DFT results

Task: estimate the r2SCAN meta-GGA result for Zn3NiBa3 [C2/m] (remark: metallic, and in good metals electrons carry most of the heat).
Answer: Pugh's ductility index (B/G) 3.01, longitudinal sound velocity 2.51 km/s, shear wave velocity 1.20 km/s, average acoustic velocity 1.35 km/s, Debye temperature 130 K and lower limit of lattice thermal conductivity 0.28 W/m·K

Q: What does r2SCAN+rVV10 give for C14H11GdN2O11 [P-1]?
A: The Pugh's ductility index (B/G) is 1.95, the longitudinal sound velocity is 4.75 km/s, the shear wave velocity is 2.62 km/s, the average acoustic velocity is 2.92 km/s, the Debye temperature is 409 K and the lower limit of lattice thermal conductivity is 1.2 W/m·K.

Q: What does r2SCAN meta-GGA give for Sn2AuLa [P21/m] (remark: metallic, and in good metals electrons carry most of the heat)?
A: The Pugh's ductility index (B/G) is 1.96, the longitudinal sound velocity is 3.38 km/s, the shear wave velocity is 1.86 km/s, the average acoustic velocity is 2.07 km/s, the Debye temperature is 207 K and the lower limit of lattice thermal conductivity is 0.44 W/m·K.

Q: What does r2SCAN+rVV10 give for AgSbP2S6 [P-1]?
A: The Pugh's ductility index (B/G) is 1.50, the longitudinal sound velocity is 3.37 km/s, the shear wave velocity is 2.01 km/s, the average acoustic velocity is 2.22 km/s, the Debye temperature is 235 K and the lower limit of lattice thermal conductivity is 0.52 W/m·K.

Task: estimate the r2SCAN+rVV10 result for MgSrBaAsP [Cmc21].
Answer: Pugh's ductility index (B/G) 1.63, longitudinal sound velocity 4.29 km/s, shear wave velocity 2.49 km/s, average acoustic velocity 2.77 km/s, Debye temperature 267 K and lower limit of lattice thermal conductivity 0.54 W/m·K

Task: estimate the r2SCAN meta-GGA result for InCuPdSc [F-43m] (remark: metallic, and in good metals electrons carry most of the heat).
Answer: Pugh's ductility index (B/G) 2.89, longitudinal sound velocity 4.64 km/s, shear wave velocity 2.26 km/s, average acoustic velocity 2.53 km/s, Debye temperature 294 K and lower limit of lattice thermal conductivity 0.77 W/m·K

Q: What does r2SCAN+rVV10 give for C6H3OP [Pnma]?
A: The Pugh's ductility index (B/G) is 1.95, the longitudinal sound velocity is 3.69 km/s, the shear wave velocity is 2.03 km/s, the average acoustic velocity is 2.27 km/s, the Debye temperature is 283 K and the lower limit of lattice thermal conductivity is 0.76 W/m·K.

Q: What does r2SCAN+rVV10 give for K3As (potassium arsenide) [P63/mmc]?
A: The Pugh's ductility index (B/G) is 1.94, the longitudinal sound velocity is 3.45 km/s, the shear wave velocity is 1.91 km/s, the average acoustic velocity is 2.12 km/s, the Debye temperature is 191 K and the lower limit of lattice thermal conductivity is 0.37 W/m·K.

Q: What does r2SCAN meta-GGA give for CuPt5P [P4/mmm] (remark: metallic, and in good metals electrons carry most of the heat)?
A: The Pugh's ductility index (B/G) is 3.27, the longitudinal sound velocity is 4.40 km/s, the shear wave velocity is 2.05 km/s, the average acoustic velocity is 2.31 km/s, the Debye temperature is 280 K and the lower limit of lattice thermal conductivity is 0.78 W/m·K.

Q: What does r2SCAN+rVV10 give for C7H11N3O2S [P-1]?
A: The Pugh's ductility index (B/G) is 2.20, the longitudinal sound velocity is 4.09 km/s, the shear wave velocity is 2.18 km/s, the average acoustic velocity is 2.43 km/s, the Debye temperature is 350 K and the lower limit of lattice thermal conductivity is 1.1 W/m·K.

Task: estimate the r2SCAN meta-GGA result for Pt5PdP [P4/mmm] (remark: metallic, and in good metals electrons carry most of the heat).
Answer: Pugh's ductility index (B/G) 4.61, longitudinal sound velocity 4.20 km/s, shear wave velocity 1.72 km/s, average acoustic velocity 1.95 km/s, Debye temperature 234 K and lower limit of lattice thermal conductivity 0.69 W/m·K

Task: estimate the r2SCAN meta-GGA result for AuPt6Rh [P4/mmm] (remark: metallic, and in good metals electrons carry most of the heat).
Answer: Pugh's ductility index (B/G) 3.44, longitudinal sound velocity 4.15 km/s, shear wave velocity 1.90 km/s, average acoustic velocity 2.14 km/s, Debye temperature 256 K and lower limit of lattice thermal conductivity 0.71 W/m·K

Task: estimate the r2SCAN meta-GGA result for La2CuSi3 [Fmmm] (remark: metallic, and in good metals electrons carry most of the heat).
Answer: Pugh's ductility index (B/G) 1.36, longitudinal sound velocity 5.81 km/s, shear wave velocity 3.54 km/s, average acoustic velocity 3.91 km/s, Debye temperature 419 K and lower limit of lattice thermal conductivity 0.93 W/m·K

Task: estimate the r2SCAN meta-GGA result for Ni7Mg2Ca3 [R-3m] (remark: metallic, and in good metals electrons carry most of the heat).
Answer: Pugh's ductility index (B/G) 2.30, longitudinal sound velocity 5.21 km/s, shear wave velocity 2.74 km/s, average acoustic velocity 3.06 km/s, Debye temperature 364 K and lower limit of lattice thermal conductivity 0.95 W/m·K

Q: What does r2SCAN meta-GGA give for MgIn2SnO6 [R3]?
A: The Pugh's ductility index (B/G) is 2.13, the longitudinal sound velocity is 6.39 km/s, the shear wave velocity is 3.43 km/s, the average acoustic velocity is 3.83 km/s, the Debye temperature is 499 K and the lower limit of lattice thermal conductivity is 1.4 W/m·K.

Task: estimate the r2SCAN meta-GGA result for YAgSi2 [Cmcm] (remark: metallic, and in good metals electrons carry most of the heat).
Answer: Pugh's ductility index (B/G) 1.85, longitudinal sound velocity 5.56 km/s, shear wave velocity 3.11 km/s, average acoustic velocity 3.47 km/s, Debye temperature 389 K and lower limit of lattice thermal conductivity 0.93 W/m·K

Task: estimate the r2SCAN+rVV10 result for NiRb3O2 [P42/mnm].
Answer: Pugh's ductility index (B/G) 2.59, longitudinal sound velocity 3.48 km/s, shear wave velocity 1.76 km/s, average acoustic velocity 1.97 km/s, Debye temperature 205 K and lower limit of lattice thermal conductivity 0.48 W/m·K

Task: estimate the r2SCAN meta-GGA result for Ta12P7 [P-6] (remark: metallic, and in good metals electrons carry most of the heat).
Answer: Pugh's ductility index (B/G) 2.01, longitudinal sound velocity 5.36 km/s, shear wave velocity 2.93 km/s, average acoustic velocity 3.27 km/s, Debye temperature 390 K and lower limit of lattice thermal conductivity 1.0 W/m·K

Task: estimate the r2SCAN meta-GGA result for GaCu3Pd4 [I4/mmm] (remark: metallic, and in good metals electrons carry most of the heat).
Answer: Pugh's ductility index (B/G) 3.58, longitudinal sound velocity 4.76 km/s, shear wave velocity 2.15 km/s, average acoustic velocity 2.42 km/s, Debye temperature 303 K and lower limit of lattice thermal conductivity 0.89 W/m·K

Q: What does r2SCAN+rVV10 give for VC10N2H8F3 [I222]?
A: The Pugh's ductility index (B/G) is 2.18, the longitudinal sound velocity is 5.83 km/s, the shear wave velocity is 3.11 km/s, the average acoustic velocity is 3.48 km/s, the Debye temperature is 486 K and the lower limit of lattice thermal conductivity is 1.5 W/m·K.

Q: What does r2SCAN meta-GGA give for Cu2Bi5O12 [C2/m] (remark: metallic, and in good metals electrons carry most of the heat)?
A: The Pugh's ductility index (B/G) is 2.85, the longitudinal sound velocity is 4.71 km/s, the shear wave velocity is 2.30 km/s, the average acoustic velocity is 2.59 km/s, the Debye temperature is 324 K and the lower limit of lattice thermal conductivity is 0.92 W/m·K.

Q: What does r2SCAN meta-GGA give for Y2Pd2Zn3 [C2/m] (remark: metallic, and in good metals electrons carry most of the heat)?
A: The Pugh's ductility index (B/G) is 2.82, the longitudinal sound velocity is 4.34 km/s, the shear wave velocity is 2.13 km/s, the average acoustic velocity is 2.39 km/s, the Debye temperature is 268 K and the lower limit of lattice thermal conductivity is 0.68 W/m·K.

Experiment gives WTe2 (Pmn21) a Debye temperature of 134 K (from the heat capacity).
Q: What does r2SCAN+rVV10 give for monoclinic 1T'-tungsten ditelluride (remark: metallic, and in good metals electrons carry most of the heat)?
A: The Pugh's ductility index (B/G) is 2.27, the longitudinal sound velocity is 2.70 km/s, the shear wave velocity is 1.42 km/s, the average acoustic velocity is 1.59 km/s, the Debye temperature is 159 K and the lower limit of lattice thermal conductivity is 0.35 W/m·K.

Task: estimate the r2SCAN meta-GGA result for In3Rh2Nb3 [P-62m] (remark: metallic, and in good metals electrons carry most of the heat).
Answer: Pugh's ductility index (B/G) 2.32, longitudinal sound velocity 5.17 km/s, shear wave velocity 2.71 km/s, average acoustic velocity 3.03 km/s, Debye temperature 343 K and lower limit of lattice thermal conductivity 0.85 W/m·K